ReCl3 (R-3m): theory against experiment

Volume. Calculations give 25.01 Å³/atom with revPBE+D3, 27.91 Å³/atom with BEEF-vdW, 30.13 Å³/atom with PET-OMat (a learned potential that was trained on PBE), at its own relaxed structure and not DFT's, 25.48 Å³/atom with optB86b-vdW, 24.68 Å³/atom with HSE06+D3, 27.62 Å³/atom with r2SCAN meta-GGA, 25.28 Å³/atom with vdW-DF3-opt2, 24.48 Å³/atom with DFT-LDA, 26.07 Å³/atom with r²SCAN+D4, 27.56 Å³/atom with r²SCAN0, 26.01 Å³/atom with vdW-DF-cx, 27.13 Å³/atom with PET-MAD (a learned potential that was trained on r²SCAN), at its own relaxed structure and not DFT's, 25.51 Å³/atom with rVV10 and 27.22 Å³/atom with PET-OMATPES (a learned potential that was trained on r²SCAN), at its own relaxed structure and not DFT's. Measurements give 26.13 Å³/atom (diffraction).

Lattice constant a. Calculations give 10.44 Å with rVV10, 10.23 Å with r²SCAN+D3, 10.23 Å with r²SCAN0, 10.21 Å with r²SCAN+rVV10, 10.26 Å with revPBE+D3, 10.45 Å with BEEF-vdW, 10.27 Å with r2SCAN meta-GGA, 10.21 Å with vdW-DF3-opt2, 10.23 Å with r²SCAN+D4, 10.23 Å with optB86b-vdW, 10.31 Å with optB88-vdW, 10.15 Å with HSE06+D3, 10.23 Å with PBE+D3 and 9.993 Å with DFT-LDA. Measurements give 10.27 Å and 10.33 Å (diffraction).

Formation energy. Calculations give -0.916 eV/atom with r²SCAN+rVV10, -0.904 eV/atom with r²SCAN+D3, -0.861 eV/atom with PET-MAD (a learned potential that was trained on r²SCAN), at its own relaxed structure and not DFT's, -0.9 eV/atom with r²SCAN+rVV10, corrected for spin-orbit coupling, -0.867 eV/atom with r²SCAN0, -0.911 eV/atom with r²SCAN+D4, -0.912 eV/atom with DFT-LDA, -0.898 eV/atom with optB88-vdW, -0.876 eV/atom with r²SCANh, -0.672 eV/atom with PET-OMat (a learned potential that was trained on PBE), at its own relaxed structure and not DFT's, -0.817 eV/atom with vdW-DF-cx, -0.73 eV/atom with RPA, on the r²SCAN+rVV10 structure, -0.883 eV/atom with r2SCAN meta-GGA and -0.924 eV/atom with vdW-DF2. Experiment gives -264 kJ/mol, or -0.684 eV/atom (formation enthalpy, 298 K) and -263.6 kJ/mol, or -0.683 eV/atom (formation enthalpy, hexagonal, 298 K).

Density. Calculations give 4.77 g/cm³ with r²SCAN+rVV10. Experiment gives 4.81 g/cm³ (hexagonal) and 4.9 g/cm³.

Cohesive energy. Calculations give 3.42 eV/atom with diffusion Monte Carlo, on the r²SCAN+rVV10 structure, 3.9 eV/atom with r²SCAN+rVV10, 3.57 eV/atom with RPA, on the r²SCAN+rVV10 structure and 3.68 eV/atom with r2SCAN meta-GGA. Measurements give 3.65 eV per atom (heats of formation).

Lattice constant c. Calculations give 20.44 Å with r²SCAN+D3, 21.84 Å with r²SCANh, 20.18 Å with vdW-DF3-opt2, 20.41 Å with rev-vdW-DF2, 19.93 Å with HSE06+D3, 20.38 Å with DFT-LDA, 20.53 Å with PBE+D3, 19.95 Å with vdW-DF2, 21.91 Å with r²SCAN0, 20.3 Å with r²SCAN+rVV10, 21.24 Å with BEEF-vdW, 20.91 Å with vdW-DF-cx, 21.79 Å with r2SCAN meta-GGA and 20.25 Å with optB86b-vdW. In the lab it is 20.37 Å.